Calculated properties

r2SCAN+U run on SrCaMnTiO6 in Pma2 finished: maximum magnetic moment on an individual atom = 2.53 Bohr magnetons, spontaneous magnetization = 0.00 T, energy by which FM order is favored over the best competing order = -24 meV per magnetic atom
r2SCAN meta-GGA run on ordered Sr0.5Ca0.5N in C2/m finished: maximum magnetic moment on an individual atom = 0.27 Bohr magnetons, spontaneous magnetization = 0.00 T, energy by which FM order is favored over the best competing order = -61 meV per magnetic atom
r2SCAN+U run on NaFe2OF5 in Imm2 finished: maximum magnetic moment on an individual atom = 3.81 Bohr magnetons, spontaneous magnetization = 0.00 T, energy by which FM order is favored over the best competing order = -232 meV per magnetic atom
r2SCAN meta-GGA run on Tl2TcBr6 in Fm-3m finished: maximum magnetic moment on an individual atom = 2.18 Bohr magnetons, spontaneous magnetization = 0.00 T, energy by which FM order is favored over the best competing order = -14 meV per magnetic atom
r2SCAN meta-GGA run on Li2CuNi2O5 in Cm finished: maximum magnetic moment on an individual atom = 1.44 Bohr magnetons, spontaneous magnetization = 0.00 T
r2SCAN meta-GGA run on CaNpF5 in Cc finished: maximum magnetic moment on an individual atom = 3.54 Bohr magnetons, spontaneous magnetization = 0.00 T, energy by which FM order is favored over the best competing order = -1 meV per magnetic atom
r2SCAN meta-GGA run on Fe3GaAs in P-6m2 finished: maximum magnetic moment on an individual atom = 2.79 Bohr magnetons, spontaneous magnetization = 1.24 T, magnitude of the spin polarisation P at the Fermi energy = 36 %, energy by which FM order is favored over the best competing order = 54 meV per magnetic atom
r2SCAN meta-GGA run on Ni11Fe4S16 in P3m1 finished: maximum magnetic moment on an individual atom = 3.54 Bohr magnetons, spontaneous magnetization = 0.06 T, magnitude of the spin polarisation P at the Fermi energy = 24 %, energy by which FM order is favored over the best competing order = -104 meV per magnetic atom
DFT (PBE) run on PbMnO3 in P6_3/mmc finished: maximum magnetic moment on an individual atom = 2.26 Bohr magnetons, spontaneous magnetization = 0.00 T, energy by which FM order is favored over the best competing order = -131 meV per magnetic atom
r2SCAN+U+rVV10 run on RbNiCl3 in Pm-3m finished: maximum magnetic moment on an individual atom = 1.64 Bohr magnetons, spontaneous magnetization = 0.00 T, energy by which FM order is favored over the best competing order = -137 meV per magnetic atom [experiment: RbNiCl3 (hexagonal, P63/mmc): ordered moment 1.5 μB (for Ni, 4.2 K)]
r2SCAN meta-GGA run on BiCoO3 in Pcca finished: maximum magnetic moment on an individual atom = 2.66 Bohr magnetons, spontaneous magnetization = 0.00 T, energy by which FM order is favored over the best competing order = -175 meV per magnetic atom [experiment: BiCoO3 (tetragonal, P4mm): ordered moment 2.93 μB (for Co, 300 K)]
r2SCAN meta-GGA run on UPtAsH in P3m1 finished: maximum magnetic moment on an individual atom = 2.23 Bohr magnetons, spontaneous magnetization = 0.00 T, magnitude of the spin polarisation P at the Fermi energy = 0.0 %, energy by which FM order is favored over the best competing order = -5.4 meV per magnetic atom
r2SCAN+U run on MnSn(BO3)2 in R-3 finished: maximum magnetic moment on an individual atom = 4.33 Bohr magnetons, spontaneous magnetization = 0.00 T, energy by which FM order is favored over the best competing order = -1.1 meV per magnetic atom [experiment: saturation moment per atom 0.502 μB (powder, in a saturating field, 1.8 K, saturation magnetization in fields up to 14 T)]
r2SCAN meta-GGA run on CaCr2Se4 in Imma finished: maximum magnetic moment on an individual atom = 3.01 Bohr magnetons, spontaneous magnetization = 0.44 T, energy by which FM order is favored over the best competing order = 25 meV per magnetic atom
r2SCAN+U run on KMnMoF6 in Pmmm finished: maximum magnetic moment on an individual atom = 4.23 Bohr magnetons, spontaneous magnetization = 0.00 T, energy by which FM order is favored over the best competing order = -17 meV per magnetic atom
r2SCAN meta-GGA run on Mn2Zr6N7 in P4/mmm finished: maximum magnetic moment on an individual atom = 3.62 Bohr magnetons, spontaneous magnetization = 0.00 T, magnitude of the spin polarisation P at the Fermi energy = 0.0 %, energy by which FM order is favored over the best competing order = -25 meV per magnetic atom
r2SCAN+U run on Mn2Cr5O12 in P-1 finished: maximum magnetic moment on an individual atom = 2.92 Bohr magnetons, spontaneous magnetization = 1.26 T, energy by which FM order is favored over the best competing order = 12 meV per magnetic atom
r2SCAN+U run on Fe8Si3O16 in P1 finished: maximum magnetic moment on an individual atom = 3.99 Bohr magnetons, spontaneous magnetization = 0.08 T, energy by which FM order is favored over the best competing order = -47 meV per magnetic atom
r2SCAN+rVV10 run on ZrBr in P3m1 (remark: the magnetic order is undecided) finished: maximum magnetic moment on an individual atom = 0.09 Bohr magnetons, spontaneous magnetization = 0.02 T, magnitude of the spin polarisation P at the Fermi energy = 24 %, energy by which FM order is favored over the best competing order = 3 meV per magnetic atom
r2SCAN+rVV10 run on Sr2CuWO6 in I4/m finished: maximum magnetic moment on an individual atom = 0.70 Bohr magnetons [experiment: ordered moment 0.57 μB (for Cu, at 3 K, by neutron diffraction, on a powder)]
r2SCAN+U run on CrMoF5 in P-1 finished: maximum magnetic moment on an individual atom = 2.41 Bohr magnetons, spontaneous magnetization = 0.00 T, energy by which FM order is favored over the best competing order = -211 meV per magnetic atom
r2SCAN+U run on Na3FeO4 in P2/c finished: maximum magnetic moment on an individual atom = 2.69 Bohr magnetons, spontaneous magnetization = 0.00 T, energy by which FM order is favored over the best competing order = -27.4 meV per magnetic atom
r2SCAN meta-GGA run on NpON in P4/nmm finished: maximum magnetic moment on an individual atom = 2.04 Bohr magnetons, magnitude of the spin polarisation P at the Fermi energy = 100 %
r2SCAN+U run on NdCu3FeTi3O12 in R-3 (remark: 4f moments left out) finished: maximum magnetic moment on an individual atom = 3.99 Bohr magnetons, spontaneous magnetization = 0.11 T, energy by which FM order is favored over the best competing order = -26 meV per magnetic atom